Calculated properties

Task: estimate the GFN1-xTB (tight binding) result for a substitutional C impurity at the N site (C_N) (site 1 of 2) in B4N2AsP (P1) (25% C substitution).
Answer: electronic density of states near the Fermi level (within about 0.4 eV) 0.090 states/eV per atom

Q: What does r2SCAN meta-GGA give for Cd2HgSTe2 (Imm2)?
A: The a is 4.507 Å, the unit-cell parameter b is 4.509 Å, the c-axis length is 18.85 Å, the ρ is 6.180 g cm⁻³, the mean nearest-neighbour distance is 2.712 Å and the mean S–neighbor distance (4 nearest neighbors) is 2.617 Å.

Task: estimate the DFT (PBEsol) result for a (110) film of ZnSe (about 8 Å thick, with S for the outermost Se).
Answer: EA 3.93 eV

Q: What does DFT (PBE) give for the Li3InGa (11-20) surface (R3m) (4.5 Å thin film) (remark: doubtful: it includes the strain energy of another functional's geometry)?
A: The surface energy per unit area is 0.69 J m⁻².

Q: What does DFT (PBEsol) give for the In2GaAl2P5 (010) surface (Cm) (4.0 Å thin film)?
A: The valence band maximum below the vacuum level is 5.64 eV.

Q: What does r2SCAN meta-GGA give for the (11-20) surface of Ba2PCl (R-3m) (4.6 Å film)?
A: The mean nearest-neighbour distance is 2.982 Å, the extent of the slab's atomic coordinates along the surface normal is 1.992 Å and the shortest interatomic distance d_min is 2.957 Å.

As measured, SrNiO2 (Cmcm) has a volume of 14.34 Å³/atom (diffraction).
Q: What does PET-OMat-S (machine-learned potential) give for SrNiO2 (Cmcm)?
A: The volume is 14.3 A^3/atom.

Q: What does DFT (PBEsol) give for Ga4Al4SiGe3O20 (P1)?
A: The computed VBM–CBM gap is 2.95 eV.